DFT results

Compound; Symmetry; Case; lab value; Functional; Calculated band-gap energy [eV]
Pd3PtPb4; Pm; lattice parameters set to Pd3PtSn4 values; -; HSE12s+SOC; 0.00
HgSe; Pmmn; -; HgSe (F-43m): band gap 0.0 eV (zero-gap material); DFT-LDA; 0.00
SrBiBO4; C2/m; on the lattice of BaBiBO4; -; GGA-PBEsol; 2.88
Sr2TlInBr6; R3; -; -; HSE; 4.39
BSF; Amm2; -; -; rVV10; 2.48
LaBiAl2O6; Imm2; ε_[100] = -3%, uniaxial; -; r²SCAN; 3.85
gray As; -; ε_[11-20] = -1%, uniaxial; unstrained As (Cmce): band gap 0.29 eV (quoted from a scanning tunnelling study); GAM; 0.00
Na2LiTaS4; P-42m; ε_[100] = -2%, uniaxial; -; HSE; 4.18
CdSnS2; P4/mmm; on the lattice of CdPbS2; -; HSE; 0.00
AgCuPS4; I-4; -4.5% biaxial strain in the (001) plane; -; AM05; 0.00
NbTiSi; Fmmm; -; -; r²SCAN; 0.00
Ag2ZnSiO4; Pc; +0.5% uniaxial strain along [001]; -; r2SCAN+D3(BJ)-ATM; 1.06
Ca2SeF2; I4/mmm; -; -; DFT-LDA; 2.70
ZrZn2Ge; P4/mmm; -; -; SCAN+rVV10; 0.00
Sr2HfZrO6; Cm; -; -; DD-r2SCANH; 6.52
TiWSi; I4mm; -; -; HSE; 0.00